Q: What does PET-OMat-S (machine-learned potential) give for Mo2PtCu [P4mm]?
A: The enthalpy of formation is 0.02 eV/atom.

Q: What does HSE06@PBE give for Al₂BAs₃ [I4̄m2, #119]?
A: The calculated band gap E_g is 1.48 eV.

Q: What does GGA-PBEsol give for ordered Ga₀.₂₅Al₀.₇₅N [P4̄m2, #115] (+1% uniaxial strain parallel to [001])?
A: The transverse sound velocity v_t of the polycrystalline aggregate is 5.372 km/s and the Debye temperature Θ_D from the average sound velocity is 805.3 K.

Task: estimate the r2SCAN+D3(BJ) result for InGaAlP₃ [P3m1, #156] ([0001] axis strained by +2.4%, remaining dimensions unchanged).
Answer: hole conductivity effective mass (directional harmonic mean) 0.272 m₀, elastic strain energy 6.281 meV/atom and σ (uniaxial, tension positive) 3.911 GPa

Task: estimate the GGA-PBEsol result for zinc-blende Si₀.₅Ge₀.₅ (-2.4% biaxial (001) strain at constant perpendicular cell length).
Answer: average nearest-neighbour interatomic distance 2.368 Å, min. Si–1NN distance 2.368 Å and distance from Si to its farthest first-shell neighbor 2.368 Å

Q: What does GGA-PBEsol give for rock-salt CaS [Fm-3m] (at 4 GPa)?
A: The calculated direct band gap is 2.882 eV.
Experiment gives CaS (NaCl structure, Fm-3m) at ambient pressure a smallest direct gap of 5.34 eV (2 K, at X).

Task: estimate the GGA-PBEsol result for ordered Zr₀.₇₅Hf₀.₂₅N [Cmmm, #65] (same cell size and shape as Zr₃TiN₄).
Answer: room-temperature resistivity 10.7 uOhm cm

Task: estimate the revPBE result for hcp Hf [P63/mmc] (at 4 GPa).
Answer: volume per atom 22.2 Å3/atom
As measured, Hf (P63/mmc) at ambient pressure has a volume of 22.38 Å³/atom (diffraction).

Task: estimate the WC result for NaLi₂Sb [Fm3̄m, #225].
Answer: electron band mass 0.27 m₀

Q: What does LDA give for AuCu3-type YIn₃ (remark: doubtful)?
A: The average band velocity magnitude at E_F is 6.415 10⁵ m/s.

Q: What does GGA-PBE give for Ta₂WRu [P4/mmm, #123] (remark: doubtful)?
A: The average band velocity magnitude at E_F is 3.436 10⁵ m/s.

Q: What does GGA-PBEsol give for ordered Na₀.₅Li₀.₅H [P4/mmm, #123]?
A: The G_H is 27.27 GPa, the E_VRH is 62.28 GPa, the highest Γ-point phonon frequency of the simulation cell is 1012 cm⁻¹, the formation energy referenced to the Fm3̄m phases of LiH and NaH is 65.22 meV/atom, the polycrystalline Poisson's ratio ν (Hill average) is 0.142 and the polycrystalline longitudinal sound velocity is 7.394 km/s.

Task: estimate the GGA-PBEsol result for InBP2 [R3m] (remark: without LO-TO splitting).
Answer: top zone-centre optical mode 719 cm⁻¹

Task: estimate the GFN1-xTB (tight binding) result for zinc-blende GaP [F-43m] (+1.6% biaxial strain in the (001) plane).
Answer: elastic strain energy 3.691 meV/atom and avg. in-plane stress (+ = tension) 1.616 GPa

Q: What does optB88-vdW give for TaWMoC₂ [R3m, #160]?
A: The electronic DOS in a window of about ±0.2 eV centered on the Fermi energy is 0.537 states/eV per atom.

Task: estimate the PET-MAD-S 1.6 (machine-learned potential) result for CuAu-I Ga₀.₅Al₀.₅As (ε_biax = +2.4% in the (110) plane).
Answer: elastic strain energy 8.229 meV/atom and avg. in-plane stress (+ = tension) 2.386 GPa

Q: What does GGA-PBEsol give for Pt₂Ga₃ [P3̄m1, #164] (ε_biax = -0.75% in the (0001) plane)?
A: The cell parameter a is 4.211 Å, the lattice parameter c is 5.266 Å, the crystal density is 12.30 g cm⁻³, the average nearest-neighbour interatomic distance is 2.528 Å, the min. Ga–1NN distance is 2.514 Å and the distance from Ga to its farthest first-shell neighbor is 3.076 Å.
In experiments on unstrained Pt2Ga3 (D5_13, P-3m1), a = 4.22, c = 5.17 Å.

Q: What does PET-OMat-S (machine-learned potential) give for wurtzite ZnSe?
A: The directionally averaged lattice thermal conductivity κ_L at 300 K is 13.63 W/mK, the 300 K lattice thermal conductivity (LTC) transverse to the c axis is 13.42 W/mK, the c-axis lattice thermal conductivity at 300 K is 14.06 W/mK and the isotopically pure lattice thermal conductivity κ_pure at 300 K, averaged over x, y and z is 14.31 W/mK.
Experiment gives ZnSe (F-43m) a thermal conductivity of 0.19 W/(cm K), or 19 W/(m K) (298 K), a thermal conductivity of 19 W/(m K) (300 K) and a thermal conductivity of 18 W/(m K) (polycrystal, CVD).

Task: estimate the vdW-DF-cx result for antiperovskite Ca3NBi [Pm-3m].
Answer: volume per atom 22.9 Å3/atom
When it is measured, the volume is 23.36 Å³/atom (diffraction).

Task: estimate the LDA result for rock-salt TaC [Fm-3m].
Answer: electronic DOS in a window of about ±0.2 eV centered on the Fermi energy 0.311 states/eV per atom, average band velocity magnitude at E_F 9.600 10⁵ m/s, Drude plasma energy ħω_p averaged over directions 8.306 eV and ⟨ρλ⟩ (orientational average) 6.923 10⁻¹⁶ Ω m²
Experimentally, it has a plasma energy of 7.9 eV (fit to optical phase data).

Q: What does PET-OMAD-S (machine-learned potential) give for rutile SnO₂ [P4₂/mnm, #136] (ε_biax = -1.5% in the (001) plane)?
A: The directionally averaged lattice thermal conductivity κ_L at 300 K is 34.67 W/mK, the 300 K lattice thermal conductivity (LTC) transverse to the c axis is 30.52 W/mK, the c-axis lattice thermal conductivity at 300 K is 42.97 W/mK and the isotopically pure lattice thermal conductivity κ_pure at 300 K, averaged over x, y and z is 36.35 W/mK.
When unstrained SnO2 (P42/mnm) is measured, the thermal conductivity is 30.3 W/(m K) (ceramic, 311 K, 98% SnO2, bulk density 6.62 g/cm3) and the thermal conductivity is 98 W/(m K) (along c, 300 K). When unstrained SnO2 (rutile, P42/mnm) is measured, the thermal conductivity is 55 W/(m K) (in the basal plane).

Q: What does mBJ give for KMgH3 [Pm-3m] (-0.75% uniaxial strain along [111])?
A: The electron band mass is 0.45 m₀.

Task: estimate the GGA-PBEsol result for wurtzite CdS [P63mc] (at 3 GPa).
Answer: volume change -4.300 %

Q: What does GGA-PBEsol give for A15 V₃Ir (remark: doubtful)?
A: The electronic DOS in a window of about ±0.2 eV centered on the Fermi energy is 0.718 states/eV per atom.